1. Si6CGe5 (P3m1), vanadium atom occupying a Si lattice site (site 6 of 6), 1 in 18: DFT (PBEsol) density of states within about 0.4 eV of the Fermi level 0.163 states/eV per atom, spin polarisation near the Fermi level 33.58 %, net spin moment of the cell 1.218 μB, largest spin moment on one atom 1.138 μB
2. antiperovskite Sc3AlC (Pm-3m), neutral C monovacancy, 40-atom cell, from the pure elements: LAK (remark: doubtful: it includes the strain energy of another functional's geometry) formation energy 2.03 eV
3. MnHgTe2 (R3m): PET-OMat-S (machine-learned potential) (remark: not the ground state) lowest optical phonon at the zone centre (negative if imaginary) 27.42 cm⁻¹
4. BiSbTe3 (P21/m), 2D slab, 2 layers: DFT-LDA ionization potential 5.07 eV
5. Co2B (I4/mcm), (101) slab, 4.8 Å film: DFT-LDA density of states within about 0.2 eV of the Fermi level 1.285 states/eV per atom, spin polarisation near the Fermi level -69.75 %, largest spin moment on one atom 1.103 μB
6. NiZnInBi (P3m1), (11-20) slab, 8.6 Å film: MACE-MPA-0 (machine-learned potential) surface energy 0.56 J/m²
7. LiAgCl2 (R-3m), (11-20) slab, 3.7 Å film: PBE0@PBE ionization potential 8.60 eV
8. 2H-AlN, Ge atom occupying an Al lattice site, under -0.5% of biaxial strain in the (0001) plane, 1 in 18: DFT (PBEsol) largest spin moment on one atom 0.185 μB
9. RhCo (P-6m2), (11-20) slab, 7.9 Å film: DFT (PBEsol) (remark: doubtful) density of states within about 0.2 eV of the Fermi level 1.543 states/eV per atom
10. NbMoSe4 (P-6m2): rev-vdW-DF2 density of states within about 0.4 eV of the Fermi level 0.400 states/eV per atom
11. VSe2 (P-3m1), 2D slab, 2 layers: DFT-LDA (remark: not the ground state; doubtful) work function 5.34 eV [measured: VSe2 (P-3m1): work function 5 eV (film, 1 layer, 300 K, synchrotron photoemission)]
12. Zn6S2Se3Te (P3m1), Sb substituting for Se (site 1 of 3), 1 in 9: DFT (PBEsol) substitution energy 2.34 eV